DFT (PBE) predicts that V5B4C2 in Cmmm has a volume of 8 Å³/atom.
DFT (PBEsol) gives PbAl2HfO6 in P4/mmm (under an applied pressure of 4 GPa) a volume of 10 Å³/atom.
SevenNet-0 (machine-learned potential) gives CsNaNiF4 in I4mm a volume of 18 Å³/atom.
PET-OMat-S (machine-learned potential) gives RuNiAl2 in P4/mmm a volume of 13 Å³/atom.
PBE+D3(BJ) gives WReS2Se2 in P-6m2 a volume of 18 Å³/atom.
PET-OMAD-S (machine-learned potential) gives Cd6S5Se in P-3m1 a volume of 20 Å³/atom.
MACE-MPA-0 (machine-learned potential) predicts that Cd3ZnO4 in P-1 (Cm ordered phase) has a volume of 13 Å³/atom.
DFT (PBEsol) predicts that face-centered cubic tungsten has a volume of 16 Å³/atom. In the lab, W (Im-3m) shows a volume of 15.85 Å³/atom (diffraction).
DFT (PBEsol) gives In2Ga3AlN6 in Cm a volume of 13 Å³/atom.
r2SCAN meta-GGA predicts that barium monoferrite (BaFe2S4) (+0.8% (001) biaxial strain) has a volume of 23 Å³/atom.
PBE+D3(BJ) gives Bi3SbTe6 in R-3m a volume of 33 Å³/atom.
r2SCAN meta-GGA gives Ti5V2C2N5 in R3m a volume of 9 Å³/atom.
optB86b-vdW predicts that HfZrN2 in P-6m2 ([1-100] axis strained uniaxially by +0.5%) has a volume of 12 Å³/atom.
SevenNet-0+D3(BJ) (machine-learned potential) gives BeZn3S4 in R3m a volume of 18 Å³/atom.
DFT (PBEsol) gives CSi5 in P-6m2 (+1% (0001) biaxial strain) a volume of 17 Å³/atom.
DFT (PBE) gives LuGaO3 in C2/m a volume of 13 Å³/atom.